Pd4AuCuSn4 (Pm)
functional: BEEF-vdW
formation energy: -0.3 eV/atom

HfS (P63/mmc)
functional: LDA
bulk modulus: 182 GPa

BiTe (P63/mmc)
functional: r2SCAN
volume: 33 Å³/atom
expt.: BiTe (P-3m1): volume 33.89 Å³/atom (diffraction)

Ba3Bi2O7 (I4/mmm)
functional: LDA
density of states within about 0.4 eV of the Fermi level: 0.142 states/eV per atom

TaHf2S2Se4 (Cm)
functional: PBEsol
remark: doubtful: it includes the strain energy of another functional's geometry
formation energy: -1.3 eV/atom

rhombohedral Al4C3
functional: SevenNet-l3i5+D3(BJ) (machine-learned potential)
volume: 11 Å³/atom
expt.: volume 11.42 Å³/atom (diffraction)

RbKNaAs (P63mc), on the lattice of RbKNaSb
functional: LC-ωPBE
computed band gap: 4.2 eV

Sn4S3Se (Pmm2)
functional: rev-vdW-DF2
computed smallest direct gap: 0.508 eV
expt.: SnS0.75Se0.25 (alloy, orthorhombic, Pnma): smallest direct gap 1.2 eV (film, UV-Vis transmission)

V4Co5Bi5 (I-4)
functional: r2SCAN
formation energy: 0.1 eV/atom

PdCu4Ag (F-43m), on the lattice of PdCu4In
functional: r2SCAN
density of states within about 0.2 eV of the Fermi level: 0.382 states/eV per atom

C2H4Sb4 (P21/c)
functional: OFR2
density of states within about 0.4 eV of the Fermi level: 0.151 states/eV per atom

SnBeS2 (R-3m), at 1.5 GPa
functional: r2SCAN+rVV10
density of states within about 0.2 eV of the Fermi level: 0.147 states/eV per atom